{"compound": "tetragonal Ir2CoAl3", "space_group": "P4/mmm, No. 123", "method": "r²SCAN", "lattice constant a [Å]": 2.954, "lattice constant c [Å]": 8.781, "density [g/cm³]": 11.36, "mean distance to the nearest neighbour [Å]": 2.532}
{"compound": "triclinic C26H10N4", "space_group": "P-1, No. 2", "method": "rVV10", "remark": "doubtful: two programs disagree under rVV10", "volume [Å³/atom]": 10.8, "measured": "volume = 12.45 Å³/atom (100 K, diffraction)"}
{"compound": "tellurantimony (antimony tritelluride)", "system": "+3.6% shear strain between [11-20] and [1-100]", "method": "rev-vdW-DF2", "energy relative to the unstrained cell [meV/atom]": 3.603, "shear stress [GPa]": 0.985}
{"compound": "orthorhombic VTiAs2", "space_group": "Pmc21, No. 26", "method": "r²SCAN", "density of states within about 0.2 eV of the Fermi level [states/eV per atom]": 0.834, "shear modulus (Hill average) [GPa]": 73.26, "Young's modulus (Hill average) [GPa]": 183.6, "Poisson's ratio (Hill average)": 0.253, "longitudinal speed of sound in a polycrystal [km/s]": 5.929, "transverse speed of sound in a polycrystal [km/s]": 3.410}
{"compound": "monoclinic C8H7NO2", "space_group": "P21, No. 4", "system": "at 1 GPa", "method": "G0W0+BSE", "binding energy of the lowest direct exciton [eV]": 2.282, "energy of the lowest bright exciton [eV]": 3.668}
{"compound": "cubic MoCr4Al", "space_group": "F-43m, No. 216", "method": "optPBE-vdW", "volume [Å³/atom]": 12.9}
{"compound": "N", "space_group": "Immm", "method": "r²SCAN+D3(BJ)", "median energy of the optical transitions [eV]": 11.80}
{"compound": "triclinic C28H24N2O4S4", "space_group": "P-1, No. 2", "system": "at 2 GPa", "method": "rVV10", "remark": "doubtful: the cell isn't fully relaxed", "volume [Å³/atom]": 9.1, "measured": "C28H24N2O4S4 (P-1) at ambient pressure: volume = 10.78 Å³/atom (296 K, diffraction)"}
{"compound": "K2ZnGeSe4", "space_group": "P4/nbm", "method": "B3LYP", "calculated band gap [eV]": 2.67}
{"compound": "CoAuSn", "space_group": "I4/mmm", "system": "at 12 GPa", "method": "vdW-DF3-opt1", "density of states within about 0.2 eV of the Fermi level [states/eV per atom]": 0.753}
{"compound": "orthorhombic CsRbNiCl5", "space_group": "Imm2, No. 44", "method": "optPBE-vdW", "largest spin moment on one atom [μB]": 0.655}
{"compound": "tetragonal Rb2TeO2F4", "space_group": "I4/m, No. 87", "system": "-2.25% uniaxial strain along [100]", "method": "HSE", "reflectance at 589 nm [%]": 3.537, "refractive index at 589 nm": 1.463, "extinction coefficient at 589 nm": 0.000, "refractive index at 193 nm": 1.649}
{"compound": "CaPbP2O8", "space_group": "C2/c", "method": "MACE-MPA-0+D3(BJ) (machine-learned potential)", "bulk modulus [GPa]": 63}
{"compound": "orthorhombic MoPSb", "space_group": "Cmc21, No. 36", "system": "-1.6% biaxial strain in the (100) plane", "method": "r²SCAN", "volume [Å³/atom]": 17.6}
{"compound": "monoclinic Pd6AuIn2", "space_group": "C2/m, No. 12", "method": "PET-OMat-S (machine-learned potential)", "remark": "without LO-TO splitting", "highest zone-center phonon frequency [cm-1]": 174}
{"compound": "tetragonal Cs2NaNbOF5", "space_group": "I4mm, No. 107", "system": "+0.5% uniaxial strain along [110]", "method": "r²SCAN", "volume [Å³/atom]": 17.4}
{"compound": "cubic Hf2CrMn", "space_group": "Fm-3m, No. 225", "system": "-2% uniaxial strain along [111]", "method": "r²SCAN", "calculated band gap [eV]": 0.00}
{"compound": "C16H8F4I2N2O2", "space_group": "P-1", "method": "LDA", "calculated smallest direct gap [eV]": 1.874}
{"compound": "monoclinic PtZr2Se3Te2S", "space_group": "Cm, No. 8", "method": "rev-vdW-DF2", "formation energy [eV/atom]": -0.91}
{"compound": "trigonal ZnCd3STe3", "space_group": "P3m1, No. 156", "method": "PET-OMat-S (machine-learned potential)", "elastic constant C44 [GPa]": 13.06, "Poisson's ratio (Hill average)": 0.426}
{"compound": "NpS2", "space_group": "P4/nmm", "method": "r²SCAN", "density of states within about 0.2 eV of the Fermi level [states/eV per atom]": 0.664, "spin polarisation near the Fermi level [%]": 72.02, "largest spin moment on one atom [μB]": 3.579}
{"compound": "orthorhombic Cd3STe2", "space_group": "Imm2, No. 44", "method": "WC", "formation energy [eV/atom]": -0.41}
{"compound": "monoclinic Y6As2P3Te", "space_group": "C2/m, No. 12", "system": "on the lattice of La6As2P3Te", "method": "r²SCAN", "density of states within about 0.4 eV of the Fermi level [states/eV per atom]": 0.244, "shear modulus (Hill average) [GPa]": 34.40, "Young's modulus (Hill average) [GPa]": 77.27, "Poisson's ratio (Hill average)": 0.123, "longitudinal speed of sound in a polycrystal [km/s]": 4.345, "transverse speed of sound in a polycrystal [km/s]": 2.848}
{"compound": "LiCu2SbS4", "space_group": "I-42m", "method": "SCAN0", "calculated band gap [eV]": 2.02}